DFT results

orthorhombic InAl$_{5}$Sb$_{6}$ (space group C222) | PET-OMat-S (machine-learned potential) | average volume per atom: 31 Å^3/atom
tetragonal HfVTi$_{2}$O$_{8}$ (space group P422) | PET-OMat-S (machine-learned potential) | C$_{11}$: -90.72 GPa | C$_{12}$: 600.8 GPa | C$_{13}$: 129.6 GPa | C$_{33}$: 478.2 GPa | C$_{44}$: -98.66 GPa
LaTaO4 (space group P2/c) | PBE | harmonic mean of the directional hole effective masses: 1.892 m_0
cubic zirconia, external pressure of 3 GPa | GW (G0W0 from LDA) | computed minimum direct band gap: 5.415 eV; vs expt.: ZrO2 (monoclinic, P21/c) at ambient pressure: smallest direct gap 5.3 eV (electron energy loss spectroscopy)
trigonal HfNb$_{2}$Mo$_{3}$N$_{6}$ (space group P3m1), uniaxial [1$\bar{1}$00] strain of +3%, laterally clamped | r2SCAN | mean density of states in a window of roughly ±0.4 eV centred on E$_{F}$: 0.406 states/eV per atom | strain-induced change in total energy: 13.84 meV/atom | stress along the uniaxial loading direction (positive for tension): 13.89 GPa
monoclinic TaPtS$_{4}$ (space group P2/m) | r²SCAN+rVV10 | DOS(E$_{F}$): 0.653 states/eV per atom
trigonal Au$_{4}$AgPdSn$_{6}$ (space group P3m1) | PET-OMat-S (machine-learned potential) | average volume per atom: 23 Å^3/atom
Sn$_{2}$SSe$_{3}$, nanosheet | LDA (remark: doubtful) | conduction band minimum below the vacuum level: 5.5 eV
gray arsenic | PBE+D3(BJ) | bulk modulus B$_{0}$: 57 GPa; vs expt.: bulk modulus 41.2 GPa (single crystal, single-crystal X-ray diffraction in helium at room temperature)
tetragonal AgCuAl$_{2}$ (space group P4mm), uniaxial [100] strain of +3%, laterally clamped | PBEsol | average nearest-neighbour interatomic distance: 2.674 Å | smallest first-neighbour distance of silver: 2.768 Å | longest Ag bond length in the first coordination shell: 2.885 Å
YScGaN3 (space group P3m1) | PBE | C$_{33}$: 357.7 GPa | C$_{44}$: 68.02 GPa
rhombohedral zinc tin nitride (space group R3m) | RPBE | average volume per atom: 14 Å^3/atom
GeSb2Se4, sheet, +3.6% biaxial strain in its plane | optB86b-vdW (remark: doubtful) | WF: 5.2 eV
HfWN2 (space group P-6m2) | PBE | Debye temperature Θ$_{D}$ from the average sound velocity: 480.7 K
rhombohedral silver bifluoride (space group R$\bar{3}$m) | RPBE | C$_{33}$: 42.28 GPa | C$_{44}$: 0.94 GPa
orthorhombic In$_{2}$GaSb$_{2}$As (space group Imm2) | LDA (remark: doubtful) | modulus of rigidity (Hill average): 25.62 GPa | Young's modulus E in the Hill approximation: 66.15 GPa | Poisson's ratio (Voigt–Reuss–Hill average): 0.291 | calculated Vickers hardness (empirical relation): 3.868 GPa | aggregate compressional wave velocity V$_{P}$: 3.904 km/s | polycrystalline shear wave velocity: 2.119 km/s
cubic Cd$_{2}$AuAg (space group Fm$\bar{3}$m) | PET-OMAD-S (machine-learned potential) | lowest optical phonon frequency at Γ (imaginary shown as negative): 82.52 cm-1
rhombohedral Si$_{7}$C$_{3}$Ge$_{4}$ (space group R3m) | PET-MAD-S 1.6 (machine-learned potential) | ΔE$_{f}$: 0.3 eV/atom
PtTeSe (space group P3m1) | SCAN | mean density of states in a window of roughly ±0.2 eV centred on E$_{F}$: 0.286 states/eV per atom | mean magnitude of the group velocity on the Fermi surface: 5.375 10⁵ m/s
Sr3Hf2SnO9 (space group P4/mmm) | SCAN (remark: doubtful: it includes the strain energy of another functional's geometry) | ΔE$_{f}$: -3.3 eV/atom
InGa3O6 (space group R3), -0.75% uniaxial strain along [0001] | HSE06@PBE | computed minimum direct band gap: 3.932 eV; vs expt.: In0.5Ga1.5O3 (alloy, monoclinic beta-Ga2O3 type (dominant), C2/m): band gap 4.55 eV (film)
rhombohedral Hf$_{2}$Zr$_{2}$C$_{3}$N (space group R$\bar{3}$m), (0001) biaxial strain, ε$_{∥}$ = -3.6%, ε$_{⊥}$ = 0 | PBE | mean density of states in a window of roughly ±0.2 eV centred on E$_{F}$: 0.159 states/eV per atom | strain-induced change in total energy: 65.06 meV/atom | ⟨σ$_{∥}$⟩ (tension positive): -24.63 GPa
chalcopyrite silver gallium selenide | PBE+D3 | modulus of rigidity (Hill average): 16.32 GPa | Young's modulus E in the Hill approximation: 44.69 GPa | C$_{11}$: 75.31 GPa | C$_{12}$: 49.45 GPa | C$_{13}$: 50.28 GPa; vs expt.: C11 80.1 GPa (inelastic neutron scattering), C12 51.6 GPa (inelastic neutron scattering), C13 52.6 GPa (inelastic neutron scattering)
BaSrTi2O6 (space group I4mm), +4.5% uniaxial strain along [100], other dimensions held | PBEsol | average nearest-neighbour interatomic distance: 2.100 Å | smallest first-neighbour distance of oxygen: 1.858 Å | longest O bond length in the first coordination shell: 2.108 Å
HgBa2CoO4 (space group P4/mmm), +1.5% uniaxial strain along [100] | PET-OMat-S (machine-learned potential) | strain-induced change in total energy: 1.004 meV/atom | stress along the uniaxial loading direction (positive for tension): 1.128 GPa
NiAuAg6In4 (space group Cm), +2% biaxial strain in the (010) plane | PET-OMAD-S (machine-learned potential) | average volume per atom: 18 Å^3/atom
orthorhombic Fe$_{6}$Co$_{5}$Ni (space group Cmmm), -0.5% equibiaxial strain in (001) | PBEsol | mean density of states in a window of roughly ±0.4 eV centred on E$_{F}$: 0.947 states/eV per atom | spin polarization P close to the Fermi level: -66.01 % | largest local spin magnetic moment μ$_{spin}$: 2.699 Bohr magnetons | strain-induced change in total energy: 0.283 meV/atom | ⟨σ$_{∥}$⟩ (tension positive): -0.811 GPa
tetragonal La$_{2}$Si$_{3}$N$_{4}$O$_{3}$ (space group P$\bar{4}$2$_{1}$m) | MACE-MPA-0 (machine-learned potential) | average volume per atom: 13 Å^3/atom
rhombohedral LiFeC$_{2}$O$_{6}$ (space group R32) | LDA (remark: doubtful: it includes the strain energy of another functional's geometry) | ΔE$_{f}$: -1.6 eV/atom
rhombohedral AlGaO$_{3}$ (space group R$\bar{3}$), -1.5% equibiaxial strain in (0001) | LDA | computed energy gap: 4.3 eV; vs expt.: AlGaO3 (alloy, R-3c): band gap 6.45 eV (film, XPS energy-loss onset)
hexagonal LaYH$_{6}$O$_{6}$ (space group P$\bar{6}$), -1.2% equibiaxial strain in (0001) | r2SCAN | average volume per atom: 9 Å^3/atom
orthorhombic TaVO$_{4}$ (space group Cmmm), treated as non-magnetic | TPSS (remark: doubtful) | mean density of states in a window of roughly ±0.4 eV centred on E$_{F}$: 0.880 states/eV per atom